DFT results

| Compound | Symmetry | System | Method | Remark | Highest optical phonon frequency at Γ [cm-1] | measured |
|---|---|---|---|---|---|---|
| Sr3CaZn2 | No. 123 | - | DFT (PBEsol) | without LO-TO splitting | 131 | - |
| AuGa | P63/mmc | - | DFT (PBEsol) | without LO-TO splitting | 161 | - |
| In3AlNSb3 | No. 38 | - | PET-OMAD-S (machine-learned potential) | without LO-TO splitting | 446 | - |
| WMnFeAl | F-43m | -1% biaxial strain in the (001) plane | DFT (r2SCAN) | without LO-TO splitting | 375 | - |
| InGaBi2 | Pmm2 | - | PET-MAD-S 1.6 (machine-learned potential) | without LO-TO splitting | 126 | - |
| BaVNiP2 | No. 119 | - | SevenNet-0 (machine-learned potential) | without LO-TO splitting | 322 | - |
| TaNi2 | No. 227 | - | DFT (PBEsol) | without LO-TO splitting | 408 | - |
| HfTiGe2O8 | No. 8 | - | hybrid DFT (HSE06) | without LO-TO splitting | 850 | - |
| Ca2LaN2 | No. 166 | - | HSE06+D3(BJ) | without LO-TO splitting | 523 | - |
| Zr3AlC | No. 221 | - | PET-OMat-S (machine-learned potential) | without LO-TO splitting | 594 | - |
| WO3 | P21/c | +3.6% shear strain between [001] and [010] | DFT (PBEsol) | without LO-TO splitting | 1057 | - |
| Ag2Ga2STe3 | C2 | at 1.5 GPa | DFT (r2SCAN) | without LO-TO splitting | 327 | - |
| PbIn2S2Te2 | No. 160 | - | r2SCAN+rVV10 | without LO-TO splitting | 231 | - |
| PdSbAs | Pmn21 | - | hybrid DFT (HSE06) | without LO-TO splitting | 236 | - |
| CaHfIrAl | F-43m | - | BEEF-vdW | without LO-TO splitting | 305 | - |
| MgHg5Se4Te2 | No. 156 | (0001)-plane biaxial strain: +2% | SG4 | without LO-TO splitting | 235 | - |
| β-beryllium nitride | - | +2.4% biaxial strain parallel to (0001), zero out-of-plane strain | hybrid DFT (HSE06) | without LO-TO splitting | 1128 | - |
| InSnSb | P63mc | -1.2% uniaxial strain along [0001] | PET-OMAD-S (machine-learned potential) | without LO-TO splitting | 128 | - |
| Cd8SeTe7 | P-42m | - | PET-MAD-S 1.6 (machine-learned potential) | without LO-TO splitting | 166 | - |
| SbInSe3 | No. 161 | - | vdW-DF | without LO-TO splitting | 179 | - |
| Mg3HgS2Se2 | No. 160 | using the Cd3HgS2Se2 cell parameters | SevenNet-0 (machine-learned potential) | without LO-TO splitting | 301 | - |
| NbRh2 | No. 65 | - | hybrid DFT (HSE06) | without LO-TO splitting | 248 | - |
| MgGeO3 | P21/m | +3.6% biaxial strain in the (001) plane | rVV10 | without LO-TO splitting | 767 | unstrained MgGeO3 (R-3): highest zone-centre phonon = 722 cm⁻¹ (powder, Raman and infrared spectroscopy) |
| Sr4CaTe5 | No. 139 | - | DFT (r2SCAN) | without LO-TO splitting | 172 | - |